Computed values

Au2S (Pn-3m) by HSE06+D3 → calculated bandgap energy 2.76 eV
Sr3AsS2 (P-62m) by HSEsol → calculated bandgap energy 1.05 eV
silver copper oxide AgCuO2 (C2/m) by r2SCAN meta-GGA → calculated bandgap energy 0.00 eV
ZrCdZn intermetallic (P6_3/mmc) by r2SCAN meta-GGA → calculated bandgap energy 0.00 eV
radium zirconium selenide RaZrSe3 (Pm-3m) by GW (G₀W₀@r2SCAN) → calculated bandgap energy 1.02 eV
potassium sodium nitride KNa2N (Fm-3m) by HSE06 hybrid DFT → calculated bandgap energy 1.25 eV
sodium chromium fluoride NaCrF4 (P-42_1m) by HSE06 hybrid DFT → calculated bandgap energy 5.44 eV
NaFeSe2O6 (P2_1/c) by HSE06 hybrid DFT → calculated bandgap energy 3.18 eV
VPSe3 (C2/m) by r2SCAN+rVV10 → calculated bandgap energy 1.12 eV
beryllium chromium nitride BeCrN2 (R3m) by HSE06 hybrid DFT → calculated bandgap energy 1.01 eV
bismuth indium sulfide BiInS3 (Pnma) by HSE06+D3 → calculated bandgap energy 2.12 eV [experiment: BiInS3 (Pnma): band gap 1.3 eV (film, 500 nm, optical absorption)]
WFeBa2O6 double perovskite (Fm-3m) by r2SCAN meta-GGA → calculated bandgap energy 0.00 eV
SbCl5·H2O (P1) by optB86b-vdW → calculated bandgap energy 2.70 eV
sodium vanadium oxide NaV4O10 (P2_1/c) by r2SCAN+U → calculated bandgap energy 1.06 eV
lutetium silver tin selenide Lu3Ag3Sn2Se8 (R-3m) by HSE06 hybrid DFT → calculated bandgap energy 0.78 eV
trigonal Rb2GeF6 by HSE06 hybrid DFT → calculated bandgap energy 8.55 eV
La4BrCl5 (Cm) by HSEsol → calculated bandgap energy 0.76 eV
BiIrS3 (Pnma) by r2SCAN+D4 → calculated bandgap energy 0.65 eV
CsLiAu2 intermetallic (Pmmn) by DD-r2SCANH with spin-orbit coupling → calculated bandgap energy 1.21 eV
rubidium lead bromide RbPbBr3 (P-1) by HSE06 hybrid DFT → calculated bandgap energy 3.93 eV
α-LiFeO2-type InLiO2, start: r²SCAN by GW (G₀W₀@r2SCAN) → calculated bandgap energy 3.92 eV [experiment: band gap 4.0 eV (tetragonal, powder, UV-vis diffuse reflectance)]
CdY2S4 thiospinel by HSE06 hybrid DFT → calculated bandgap energy 2.10 eV
ilmenite-type ZnGeO3 (R-3) by DD-r2SCANH with spin-orbit coupling → calculated bandgap energy 5.61 eV
potassium copper zirconium selenide KCuZrSe3 (Cmcm) by HSE06 hybrid DFT → calculated bandgap energy 1.02 eV [experiment: band gap 0.9 eV (powder, diffuse reflectance)]
PbHgF4 (Pmc21) by HSE06 hybrid DFT → calculated bandgap energy 3.30 eV
LiCa10Al intermetallic (I4/mmm) by r2SCAN meta-GGA → calculated bandgap energy 0.00 eV
rhombohedral BaBiO3 (R-3) by r2SCAN meta-GGA → calculated bandgap energy 0.36 eV
RbPdSb (Cmcm) by HSE06 hybrid DFT → calculated bandgap energy 0.43 eV
Ba4CrSe5 (P4/nmm) by r2SCAN+rVV10 → calculated bandgap energy 0.00 eV
Mn12NiCl21F5 (P1) by r2SCAN+U+rVV10 → calculated bandgap energy 2.72 eV
barium rhodium niobium oxide Ba2RhNbO6 (Fm-3m) by r2SCANh → calculated bandgap energy 2.39 eV
tetragonal TbO2H by r2SCAN meta-GGA (remark: 4f levels left out) → calculated bandgap energy 5.59 eV